Computed values

* KSb2 [Fd-3m], neutral O interstitial, 24-atom cell, K-rich: r²SCAN+rVV10 (remark: doubtful: it includes the strain energy of another functional's geometry) defect formation energy -1.72 eV
* Hf2ZrTiO8 [I-4], neutral Hf-on-Ti antisite, 48-atom cell, from the pure elements: AM05 (remark: doubtful: it includes the strain energy of another functional's geometry) defect formation energy -1.10 eV
* copper(II) oxide (CuO) [P42/mmc], (1 0 1) slab, 10.3 Å film: GGA-PBE surface formation energy 0.60 J/m2
* WMoS4 [P-6m2], V substituting for Mo, 1 in 4: rev-vdW-DF2 substitution energy E_sub 0.02 eV
* zirconium carbosulfide MAX phase [P63/mmc], N_C defect, 12.5% N: r²SCAN density of electronic states g(E) within roughly 0.4 eV on either side of the Fermi level 0.269 states/eV per atom
* AlBSb2 [R3m], neutral V_Al defect, 28-atom cell: r²SCAN mean radial displacement of the defect's first coordination shell (positive outward) -0.316 Å, maximum host-atom displacement Δr_max 0.410 Å
* WMoN [Imma], (1 1 0) slab, 7.4 Å film: revPBE WF 4.15 eV
* HgZnSeS [R3m]: GGA-PBE incompressibility 51 GPa
* Sc2InN3, slab cut parallel to the (001) plane, about 10 Å thick ({110} on the underlying cubic axes), with Al for the outermost Sc: HSE ionization energy 5.46 eV
* titania(B), (0 0 1) slab, 12.5 Å film: GGA-PBEsol calculated direct band gap 2.831 eV; vs experimental value: bulk TiO2 (anatase, I41/amd): smallest direct gap = 3.98 eV (experiment quoted from earlier work)
* ZrTiSi2 [Pmn21], (100) surface, 7.4 Å film: rev-vdW-DF2 (remark: doubtful: it includes the strain energy of another functional's geometry) surface formation energy 2.08 J/m2
* Sb4S3Se3 [Pm], As_Se defect (site 5 of 6), 1 in 12: MACE-MPA-0+D3(BJ) (machine-learned potential) substitution energy E_sub 0.98 eV
* Ga2SeS [P3m1], 2D sheet, 1 layer: PBE+D3(BJ) cleavage energy E_cl 0.29 J/m2
* SrCaH4, (010) film, about 14 Å thick (on the ordered crystal's own axes), with Cl for the outermost H: HSE calculated direct band gap 4.382 eV
* PdNiGeSi [Pmm2], (1 1 0) slab, 7.0 Å film: GGA-PBE WF 4.59 eV
* Pb6S3SeTe2 [P2/m], Ag_Pb defect (next to 4 S and 2 Te), 1 in 12: MACE-MPA-0 (machine-learned potential) substitution energy E_sub 0.81 eV